Simulation summary

Crystal	Space group	Case	experimental value	Functional	Theoretical minimum direct energy gap [eV]
orthorhombic MgN2Si	Pna21	(010) face, film thickness 9.7 Å	MgN2Si (Pna21): smallest direct gap 6.35 eV (film, optical transmittance)	HSE06	4.353
HfTiO4	P21212	(010) surface, 10.2 Å film	-	revPBE	2.927
Hg2SSe	P63mc	(10-10) surface, 7.5 Å film	-	PBE	0.440
4H-S2Sn	-	2D form, 2L	bulk S2Sn (P-3m1): smallest direct gap 2.88 eV (optical measurement)	LDA	1.500
Ga2TeSe	R3m	sheet, 3 layers	GaTe0.5Se0.5 (alloy, monoclinic, C2/m): band gap 1.8 eV (nanostructure, photoluminescence)	PBEsol+D3	0.648
MgZnF4	P-421m	(100) surface, 4.7 Å film	-	PBEsol	4.998
AlGaN2	P3m1	(11-20) face, film thickness 6.3 Å	-	HSE06@PBE	3.392
HgS2Zn	R3m	(11-20) face, film thickness 4.0 Å	-	PBE+D3(BJ)	1.885